Calculated properties

Mo2Sb2Te [P-4c2, #116] by r2SCAN+rVV10 -> mass density 9.00 g/cc, decomposition energy ΔEd (compound minus competing phases) 294 meV atom⁻¹, cohesive energy per atom 3.87 eV atom⁻¹, DOS at EF 0.03 per eV per atom
O7TiW2 [C2/c, #15] by HSE06+D3 -> cell volume per atom 11.0 Å^3/atom
Al2Se4Zn [P-42m, #111] by DFT-r2SCAN -> calculated energy band gap 0.00 eV [experimental value: Al2Se4Zn (I-4): band gap = 3.52 eV (13 K, optical energy gap)]
Ni2O7Pb2(331) surface [Fd-3m, #227] by DFT-r2SCAN -> surface energy 0.61 J m-2
Mo3CrRh12 [P-6m2] by DFT-r2SCAN -> cell volume per atom 13.9 Å^3/atom
O2Ti [P42/nmc, #137] by DFT-HSE06 -> calculated minimum direct band gap 4.73 eV [experimental value: O2Ti (anatase, I41/amd): smallest direct gap = 3.5 eV]
BeSiTh2 [Amm2, #38] by DFT-r2SCAN (remark: the magnetic order is undecided) -> highest magnetic moment on any atom 0.06 Bohr magnetons, magnetization 0.04 T, absolute spin polarisation at the Fermi level 7 %, FM stabilisation energy against the most favourable competing order 2 meV per magnetic atom
Ga2Ni3Sb4 [P-3m1, #164] by r2SCAN+rVV10 -> mass density 7.52 g/cc, decomposition energy ΔEd (compound minus competing phases) 178 meV atom⁻¹, cohesive energy per atom 3.65 eV atom⁻¹, DOS at EF 0.53 per eV per atom